Computed values

At the HSE06+D3 level, MgGeO<sub>3</sub> in P2<sub>1</sub>/m (+1.5% uniaxial deformation along [010]) shows a calculated minimum direct band gap of 5.242 eV, a hole effective mass (harmonic mean over directions) of 2.821 m_e, a total energy per atom referenced to zero strain of 2.440 meV/atom and a uniaxial stress (+ tensile, − compressive) of 4.372 GPa. Experimentally, unstrained MgGeO3 (Pbca) has an optical gap of 5.68 eV (polycrystal, 295 K, diffuse reflectance).